Simulation summary

Task: estimate the DFT-r2SCAN result for LiAuGe2Cl6 in P1.
Answer: electronic contribution to the dielectric constant from r2SCAN 3.19

Task: estimate the r²SCAN+rVV10 result for the (110) facet of Ca₃AgHgN₃ (calcium silver mercury nitride) in No. 107.
Answer: WF 3.54 eV

Q: What does HSE06, on the structure from r²SCAN give for GdFe₃O₆ (gadolinium iron oxide) in No. 62?
A: The optical dielectric constant ε_∞ calculated with HSE06 is 5.30.

Task: estimate the DFT-r2SCAN result for lead aluminate in No. 40.
Answer: mean atomic volume 14.1 Å³/atom
When it is measured, the volume is 14.14 Å³/atom (diffraction).

Task: estimate the r²SCAN, of the electrons alone, at long wavelengths result for Pr₃HfAs₂F₇ in No. 194.
Answer: birefringence magnitude 1.044 and refractive index n 2.805

Q: What does DFT-PBEsol give for La₆YCd intermetallic in No. 225?
A: The mean atomic volume is 31.7 Å³/atom.

Q: What does PBEsol, with HSE06's band energies give for rock-salt gallium nitride in No. 225?
A: The acoustic-phonon contribution to the hole resistivity, to the nearest 5% is 35 %, the τ_m (holes) is 32 fs, the μ_p along the axis of maximum hole mobility, from full matrix elements is 92 cm2/V·s, the magnitude of the thermoelectric power α for hole doping of 10¹⁸ cm⁻³ within that model is 650 μV/K, the HSE06 valence-band density-of-states mass is 5.40 m0 and the p-type weighted mobility is 1200 cm2/V·s.

Task: estimate the DFT-r2SCAN result for GaAl₂Sb₃ (gallium aluminum antimonide) in No. 9.
Answer: theoretical Kane parameter E_p for the transition across the lowest direct bandgap 0.00 eV